CuNi3Co4 in P2/m (uniaxially strained by +2% along [010]) was studied in DFT (PBEsol), where its density of states within about 0.2 eV of the Fermi energy equals 1.102 states/eV per atom, its spin polarisation in the vicinity of the Fermi level equals -70.75 %, its maximum spin magnetic moment on a single atom equals 1.686 μB, its E_strain equals 3.937 meV per atom and its σ (uniaxial, tension positive) equals 5.655 GPa.
Within HSE06+D3(BJ), Ga3AlIn2Se6 in P-1 (ordered, space group P-1, 20% unlike pairs) is found to have a calculated E_gap of 1.57 eV.
Ti2Zr2CN3 in R3m (uniaxially strained by +1.2% along [0001]) was studied in r2SCAN meta-GGA, where its V/N equals 11.1 A^3/atom.
Within r2SCAN meta-GGA, LuScC3N6 in R3 is found to have a V/N of 14.4 A^3/atom.
Within rVV10, 3R-TaSe2 in R3m (at 4 GPa) is found to have a V/N of 21.3 A^3/atom. In experiments on TaSe2 (P63/mmc) at ambient pressure, the volume is 21.67 Å³/atom (diffraction).
Fe2TaP2 in P-3m1 was studied in SevenNet-l3i5 (machine-learned potential) (remark: without LO-TO splitting), where its top zone-centre optical mode equals 443 1/cm.
Within DFT (PBEsol), Ti2LaBaN5 in P4/mmm (uniaxially strained by +1.5% along [001]) is found to have a density of states within about 0.2 eV of the Fermi energy of 0.600 states/eV per atom, an E_strain of 1.504 meV per atom and a σ (uniaxial, tension positive) of 2.717 GPa.
InCoTiZr in P4mm was studied in DFT-LDA, where its V/N equals 16.5 A^3/atom.
Within HSE06 hybrid DFT, V2MgO4 in Cmcm (AFM stacking of FM (010) layers) (remark: doubtful: it includes the strain energy of another functional's geometry) is found to have an energy difference E − E_FM (reference initialized as FM) of -36.24 meV per V atom.
Within DFT (PBEsol), RbKH2I4 in I422 (+3% uniaxial strain along [100], other dimensions held) is found to have an E_strain of 1.540 meV per atom and a σ (uniaxial, tension positive) of 0.548 GPa.
Within DFT (PBEsol), BaSb3 in P21/c ((001)-plane biaxial strain: -3.6%, cell clamped out of plane) is found to have an E_strain of 19.95 meV per atom and an average in-plane stress (σ_xx + σ_yy)/2 (tensile > 0) of -2.327 GPa.
sodium aluminum tungstate (NaAlW2O8) in P-3m1 (in the unit cell of InAlW2O8) was studied in DFT-LDA, where its calculated smallest direct gap equals 4.317 eV.
Within DFT (PBEsol), Sn2AgAuCo in P3m1 (AFM stacking of FM (10-10) layers) is found to have a density ρ of 10.74 g/cm^3 and a ⟨d_NN⟩ of 2.666 Å.
Within PET-MAD-S 1.6 (machine-learned potential), Sn2Pb3Se3Te2 in R-3m is found to have a V/N of 30.9 A^3/atom.
Within DFT-LDA, LaPtPdIn in P63mc (remark: doubtful: it includes the strain energy of another functional's geometry) is found to have a formation energy of -0.86 eV atom⁻¹.
Within HSE06 hybrid DFT, SnBa3O5 in P-43m (in the unit cell of Ba3GeO5) is found to have a ⟨d_NN⟩ of 2.248 Å and an average Sn-site bond length (4 nearest neighbors) of 1.926 Å.
PbInTlCaCl6 in R3 was studied in r2SCAN meta-GGA, where its calculated E_gap equals 3.82 eV.
Within PET-OMAD-S (machine-learned potential), TiZr2Si2 in P4/mbm is found to have a softest optical mode frequency at q = 0 (negative if unstable) of 101.5 1/cm.
Hg4SSe2Te in R3m was studied in PET-MAD-S 1.6 (machine-learned potential), where its bulk modulus B_0 equals 45 GPa.
Within PET-OMat-S (machine-learned potential), manganese ditelluride (MnTe2) in Pnnm is found to have a Voigt–Reuss–Hill shear modulus of 65.97 GPa, a Young's modulus E in the Hill approximation of 170.8 GPa, a VRH Poisson's ratio of 0.295, a longitudinal sound velocity v_l (polycrystalline) of 5.343 km s⁻¹, a v_t (polycrystal) of 2.882 km s⁻¹ and a Debye temperature derived from elastic moduli of 343.9 K.
YLi2AsO4 in P2/m was studied in SCAN+rVV10, where its calculated smallest direct gap equals 2.454 eV.
Within DFT (PBEsol), PdAg2O2 in Immm (+2% (010) biaxial strain) is found to have a softest optical mode frequency at q = 0 (negative if unstable) of 35.43 1/cm.
Within DSH, C12H16CdN2O8 in C2/m (pressurized to 4.5 GPa) is found to have a calculated smallest direct gap of 5.977 eV.
Within HSE06 hybrid DFT, GaY3O6 in Cmc21 ((001)-plane biaxial strain: +2%, cell clamped out of plane) is found to have a calculated E_gap of 5.24 eV. When unstrained GaY3O6 (Cmc21) is measured, the band gap is 5.49 eV (powder, UV-visible absorption).
In4Hg3CdLa4Mg4 in P-43m was studied in PET-OMat-S (machine-learned potential), where its V/N equals 26.5 A^3/atom.
Pt7Fe2 in Fmmm was studied in DFT (PBEsol), where its density of states within about 0.2 eV of the Fermi energy equals 0.820 states/eV per atom, its spin polarisation in the vicinity of the Fermi level equals -14.27 %, its Voigt–Reuss–Hill shear modulus equals 99.68 GPa, its Young's modulus E in the Hill approximation equals 265.1 GPa, its maximum spin magnetic moment on a single atom equals 3.135 μB and its VRH Poisson's ratio equals 0.330.
Within r2SCAN meta-GGA, Ge2SnSiP4 in I-4 is found to have a formation energy of 0.17 eV atom⁻¹.
Ag2HgSiS3Se in Cm was studied in M11, where its calculated smallest direct gap equals 5.880 eV.
Within HSE06 hybrid DFT, MoCrP2 in P-6m2 (ordered, space group P-6m2, 12% unlike pairs) is found to have a calculated E_gap of 0.00 eV.
Within MACE-MPA-0 (machine-learned potential), Hg3SnSe4 in I-42m is found to have a formation energy of -0.20 eV atom⁻¹.
Mo2ZnMgAs4 in P-3m1 was studied in LAK, where its density of states within about 0.2 eV of the Fermi energy equals 0.213 states/eV per atom.
Within r2SCAN meta-GGA, Cu2BeGeS4 in I-4 (-0.5% (001) biaxial strain) is found to have a median optical transition energy E_med of 5.482 eV, an E_strain of 0.406 meV per atom and an average in-plane stress (σ_xx + σ_yy)/2 (tensile > 0) of -0.624 GPa.